GaGeBi2 [R3m] / r²SCAN+rVV10 / net moment 0.00 μB per atom
Zn<sub>2</sub>WO<sub>5</sub> [C222<sub>1</sub>, orthorhombic] / DFT-r2SCAN / calculated least direct gap 2.80 eV
Bi<sub>2</sub>CoTe<sub>5</sub> [P-1, triclinic] / r²SCAN+rVV10 / volume 31.4 Å³ per atom
NiO [Fm-3m] / r²SCAN+U+rVV10 / calculated least direct gap 3.87 eV [measured: NiO (R-3m): band gap 4.0 eV (powder, O K-edge x-ray emission and absorption)]
Na<sub>2</sub>CoAlO<sub>4</sub> [P2/m, monoclinic], (111) facet, no spin / DFT-r2SCAN / ionization potential 4.00 eV
tetragonal NdPd₃H₄ [P-4n2] / r²SCAN+rVV10 / volume 10.7 Å³ per atom
NaCrTe2 [P63mc] / a test of r²SCAN's magnetic order (no splitting calculated) / mean altermagnetic splitting in HSE06 0.000 eV
Mg<sub>2</sub>O(CN<sub>2</sub>) [P6<sub>3</sub>/mmc, hexagonal] / r²SCAN+rVV10 / energy of formation -1.50 eV per atom
HgP<sub>2</sub> [P6<sub>3</sub>/mmc, hexagonal] / r²SCAN+rVV10 / mass that the first step takes up as O2 30.5 %
CoPd<sub>5</sub>Si<sub>2</sub> [Pmn2<sub>1</sub>, orthorhombic], double counting: fixed, bands: r2scan, kelvin: 600 / r²SCAN+DMFT at 600 K with a fixed double counting / magnetic ions' share of the states at the poorer edge of the gap by DMFT, taken as 0 if there is no gap or a wide band sets it 0.00 %
NbMn6Al6Si8 [C2] / PBEsol+DMFT at 600 K with a fixed double counting, paramagnetic / paramagnet's gap by DMFT 0.0 eV / mass enhancement by DMFT 1.62 / electronic heat capacity coefficient γ by DMFT, per formula unit 37.4 mJ/(mol K²) / largest instantaneous local moment along one axis by DMFT 2.01 μB / paramagnet's largest lasting local moment along one axis by DMFT 0.62 μB
fluorite-type SrBr<sub>2</sub> / diffusion Monte Carlo on cohesion (with LDA's fixed nodes) / cohesive energy by diffusion Monte Carlo 3.99 eV per atom [measured: SrBr2 (P4/n): cohesive energy 271.8 kcal/mol (298 K)]
TiZnSn<sub>6</sub> [Aea2, orthorhombic] / DFT-r2SCAN / density 6.92 g/cm³ / energy above competing phases 185 meV/atom / cohesive energy 3.14 eV/atom / states at Fermi level 0.57 per eV per atom
Ru<sub>2</sub>InSb<sub>5</sub> [Pnma, orthorhombic] / r²SCAN+rVV10 / volume 22.4 Å³ per atom
AgFeF5 [C2/c] / r²SCAN+U / calculated least direct gap 1.23 eV
Y<sub>4</sub>InN<sub>5</sub> [I4/mmm, tetragonal] / DFT-r2SCAN / energy of formation -1.54 eV per atom